Computed values

crystal, symmetry, system, theory, remark, result, experimental value
cubic niobium-tin, -, -, DFT (PBEsol), -, "near-Fermi-level density of states (DOS, window half-width ≈ 0.2 eV) 1.492 states/eV per atom", -
orthorhombic C6H10N2O4, Ibam, under 8 GPa, r²SCAN+D3(BJ), -, calculated direct band gap 1.608 eV, -
trigonal Al3Cu5Ni4, P3m1, -, DFT (r2SCAN), -, volume 11.5 A^3/atom, -
Au2Al2GeO6, C2/m, -, DFT (LDA), doubtful: it includes the strain energy of another functional's geometry, ΔEf -2.09 eV atom⁻¹, -
monoclinic In2OY4, P21/m, "biaxial ε∥ = -2%, (001) plane", DFT (r2SCAN), -, lattice parameter a 6.235 Å; unit-cell parameter b 6.720 Å; cell length c 9.093 Å; crystal density 5.531 g/cm^3; mean distance to the closest neighbouring atom 2.466 Å; minimum distance from Y to its nearest neighbors 2.197 Å, -
cubic Co4NiTi, F-43m, -, DFT (r2SCAN), doubtful, magnetization M 1.05 Bohr magnetons per atom, -
hexagonal Hf4MoN3, P63/mmc, -, AM05+SOC, -, "near-Fermi-level density of states (DOS, window half-width ≈ 0.4 eV) 0.566 states/eV per atom", -
triclinic C7H16F3NO3S, P-1, under 1 GPa, r²SCAN+rVV10, doubtful: the cell isn't fully relaxed, volume 8.6 A^3/atom, "C7H16F3NO3S (P-1) at ambient pressure: volume = 10.01 Å³/atom (173 K, diffraction)"